[DFT-HSE06] Mg₁₄FeVO₁₆ in Pmmm, No. 47: ε∞ = 3.23, refractive index n = 1.80, optical birefringence = 0.033, reflectivity below the band gap = 0.081, electronic polarisability = 30.7 Å³ per formula unit
[DFT-HSE06] Ba₅OSe₄ in I4, No. 79: ε∞ = 4.57, refractive index n = 2.14, optical birefringence = 0.003, reflectivity below the band gap = 0.132, electronic polarisability = 43.2 Å³ per formula unit
[DFT-HSE06] Ca2Hf3S8 in C2/m: ε∞ = 5.58, refractive index n = 2.36, optical birefringence = 0.267, reflectivity below the band gap = 0.164, electronic polarisability = 45.1 Å³ per formula unit
[DFT-HSE06] Ba₂MnPdO₆ in R3̄m, No. 166: ε∞ = 6.76, refractive index n = 2.60, optical birefringence = 0.284, reflectivity below the band gap = 0.197, electronic polarisability = 21.0 Å³ per formula unit
[DFT-r2SCAN] BaSrZrO4 in I4mm: ε∞ = 4.03, refractive index n = 2.01, optical birefringence = 0.031, reflectivity below the band gap = 0.112, electronic polarisability = 13.6 Å³ per formula unit, highest infrared-active longitudinal optical mode frequency = 688 cm^-1
[DFT-HSE06] Nd₃MnAlS₇ in P6₃, No. 173: ε∞ = 6.28, refractive index n = 2.51, optical birefringence = 0.015, reflectivity below the band gap = 0.185, electronic polarisability = 40.6 Å³ per formula unit
[DFT-HSE06] indium oxide in Pbca, No. 61: ε∞ = 4.28, refractive index n = 2.07, optical birefringence = 0.024, reflectivity below the band gap = 0.121, electronic polarisability = 7.81 Å³ per formula unit [experimental value: In2O3 (Ia-3): refractive index = 1.9985 (minimum-deviation prism); In2O3 (bixbyite, Ia-3): electronic permittivity = 4.6]
[r2SCAN+U and HSE06] CuCoO3 in R-3: ε∞ = 11.2, phonon contribution to the static permittivity = 2.65, refractive index n = 3.35, optical birefringence = 0.041, reflectivity below the band gap = 0.292, electronic polarisability = 8.28 Å³ per formula unit